Simulation summary

orthorhombic SnBaO3 (space group Imma, orthorhombic), rubidium at the barium position (Rb_Ba), 1 in 6 by optB88-vdW -> calculated width of the largest electronic gap close to EF 0.589 eV, calculated HOMO-LUMO gap 0.000 eV; vs experiment: undoped SnBaO3 (cubic perovskite, Pm-3m): band gap = 2.99 eV (single crystal, 297 K, indirect, optical transmission)
Ti2TeSe6, polonium at the tellurium position (Po_Te) in a sheet, 1 in 5 by HISS -> calculated width of the largest electronic gap close to EF 1.282 eV, calculated HOMO-LUMO gap 1.282 eV
wolframite-type NbInO4, sulfur at the oxygen position (S_O) (next to 1 Nb), 1 in 16 by DD-RSH-CAM -> calculated width of the largest electronic gap close to EF 4.754 eV, calculated HOMO-LUMO gap 4.754 eV
monoclinic AgScTe2 (space group P2/m, monoclinic) by HSE06 -> calculated width of the largest electronic gap close to EF 0.892 eV, calculated HOMO-LUMO gap 0.892 eV
YAlGeO5 (space group Pbam), Cd substituting for Al, 1 in 4 by PBEsol -> calculated width of the largest electronic gap close to EF 2.792 eV, calculated HOMO-LUMO gap 0.000 eV
rhombohedral ordered Mg0.4Cd0.6S (space group R3m, rhombohedral), copper at the magnesium position (Cu_Mg) (site 1 of 2), 1 in 8 by HSE06 -> calculated width of the largest electronic gap close to EF 1.388 eV, calculated HOMO-LUMO gap 1.116 eV, cell spin magnetic moment 1 μB, largest local magnetic moment (spin contribution) 0.581 μB
monoclinic ordered Sc0.2Al0.8N (space group Cm, monoclinic), silicon at the nitrogen position (Si_N) (site 4 of 5), 1 in 15 by AM05 -> calculated width of the largest electronic gap close to EF 0.927 eV, calculated HOMO-LUMO gap 0.150 eV; vs experiment: Sc0.2Al0.8N (alloy, P63mc): band gap = 5.0 eV (film, absorption edge from spectroscopic ellipsometry)
rhombohedral TlScK2Br6 (space group R3, rhombohedral) by HSE06 -> calculated width of the largest electronic gap close to EF 4.094 eV, calculated HOMO-LUMO gap 4.094 eV